crystal & symmetry & system & method & remark & highest zone-center phonon [cm-1] & experiment \\
\hline
Al4C2SSe & I-4 & +5.4% shear strain between [100] and [001] & GGA-PBEsol & without LO-TO splitting & 759 & - \\
monoclinic AuGaSe$_{2}$O$_{8}$ & C2/m & - & r²SCAN & without LO-TO splitting & 932 & - \\
rhombohedral MgSe$_{2}$ & R$\bar{3}$m & +2.4% equibiaxial strain in (0001) & LDA & without LO-TO splitting & 272 & - \\
SrLi2SiTe4 & I-42m & +0.8% biaxial strain in the (001) plane & MACE-MPA-0 (machine-learned potential) & without LO-TO splitting & 318 & - \\
hexagonal ScAg$_{2}$Al$_{3}$ & P6/mmm & - & PET-OMat-S (machine-learned potential) & without LO-TO splitting & 436 & - \\
orthorhombic Ag$_{2}$CdGeS$_{2}$Te$_{2}$ & Fmm2 & - & PET-MAD-S 1.6 (machine-learned potential) & without LO-TO splitting & 313 & - \\
trigonal TaCrC & P3m1 & - & r²SCAN & without LO-TO splitting & 658 & - \\
trigonal WReS$_{3}$Te & P3m1 & - & r2SCAN+D3(BJ) & without LO-TO splitting & 433 & - \\
triclinic La$_{3}$AuS$_{6}$ & P$\bar{1}$ & -3.6% equibiaxial strain in (001) & PET-OMat-S (machine-learned potential) & without LO-TO splitting & 349 & - \\
Zr3TiO & Pm-3m & - & SevenNet-l3i5 (machine-learned potential) & without LO-TO splitting & 276 & - \\
AsO$_8$SbV$_2$ & No. 3 & - & GGA-PBEsol & without LO-TO splitting & 901 & - \\
orthorhombic Sr$_{2}$Y$_{2}$NaAgSe$_{6}$ & Amm2 & - & GGA-PBEsol & without LO-TO splitting & 279 & - \\
Rb2PdSSe & Imm2 & - & LDA & without LO-TO splitting & 325 & - \\
L12 TiPd$_{3}$ & - & +1.5% (111) biaxial strain, out-of-plane dimension fixed & GGA-PBEsol & without LO-TO splitting & 209 & - \\
trigonal Sn$_{2}$S$_{2}$SeTe & P3m1 & lattice fixed to that of Ti$_{2}$S$_{2}$SeTe & r2SCAN+rVV10 & without LO-TO splitting & 372 & - \\
Cs2LiInF6 & P-3m1 & +0.75% shear strain between [11-20] and [0001] & GGA-PBEsol & without LO-TO splitting & 504 & - \\
SC16 gallium(III) arsenide & - & +2.25% (111) biaxial strain, out-of-plane dimension fixed & bond-order (force field) & without LO-TO splitting & 292 & unstrained GaAs (F-43m): highest zone-centre phonon 269.1 cm⁻¹ (polycrystal, 295 K, micro-Raman) \\
trigonal NbSnS$_{2}$Se$_{2}$ & P$\bar{3}$m1 & -1.2% equibiaxial strain in (0001) & HSE06+D3(BJ) & without LO-TO splitting & 392 & - \\
trigonal lithium indium telluride & P$\bar{3}$m1 & +0.75% axial strain in the [11$\bar{2}$0] direction & GGA-PBEsol & without LO-TO splitting & 250 & - \\
Ga2AlBAs4 & P3m1 & - & r²SCAN & without LO-TO splitting & 614 & - \\
cubic Mn$_{3}$Al & Fm$\bar{3}$m & - & HSE & not the ground state; doubtful; without LO-TO splitting & 266 & - \\
tetragonal HfWNbC$_{3}$ & I4mm & - & GGA-PBEsol & without LO-TO splitting & 673 & - \\
tetragonal Sc$_{2}$HfVO & P4/mmm & - & GGA-PBEsol & not the ground state; without LO-TO splitting & 522 & - \\
YCuOTe & P4/nmm & at 5 GPa & GGA-PBEsol & without LO-TO splitting & 512 & - \\